ordered Cs0.25Rb0.75H (space group Pm-3m); SCAN; directionally averaged hole effective mass (harmonic mean) 0.802 m0
B2 FeRh (space group Pm-3m); DFT-PBE (remark: doubtful: it includes the strain energy of another functional's geometry); heat of formation 0.0 eV per atom
diamond-cubic Ge (space group Fd-3m), (111) surface, 6.6 Å film, hydrogen-capped; DFT-PBEsol; electron affinity 3.9 eV
LiNbO3-type ZnGeO3 (11-20) (space group R3c), d_slab = 10.2 Å; DFT-PBE; surface energy per unit area 1.0 J/m^2
rutile VO2 (space group P42/mnm); DFT-PBE; mean atomic volume 10 Å^3/atom [experiment: volume 9.77 Å³/atom (diffraction)]
TiMoN (space group Imma); DFT-PBEsol; unit cell dimension a 4.143 angstrom; cell length b 4.254 angstrom; c lattice constant 8.028 angstrom; density 7.409 g/cm³; average nearest-neighbor distance 2.024 angstrom; closest atom–atom distance 1.990 angstrom
Na4IrO4 (space group I4/m), (001) surface, 9.4 Å film; DFT-PBEsol; vacuum work function 3.3 eV
ordered Sn0.5Ge0.5S (space group Pmc21), 2D sheet, 2 monolayers; DFT (LDA) (remark: doubtful); electron affinity 3.3 eV
TiNbCN (space group I-4m2), boron on the nitrogen site (BN) (next to 4 Nb and 2 Ti), 12.5% B-doped; DFT-PBEsol; unit cell dimension a 4.353 angstrom; c lattice constant 8.724 angstrom; average bond length at the dopant site (6 nearest neighbors) 2.194 angstrom; relative change in volume per atom 0.990 %
YSc4N5 (space group R-3m), O substituting for N (site 1 of 3), 1 in 15; RPBE (remark: doubtful: it includes the strain energy of another functional's geometry); ΔE_sub -2.9 eV
LuSc2TaO7 (space group C2221); DFT-PBE (remark: doubtful); directionally averaged hole effective mass (harmonic mean) 1.757 m0
CaAgCoAs2 (space group I-4m2), Pd substituting for Co, 1 in 6; DFT-PBE; ΔE_sub -1.3 eV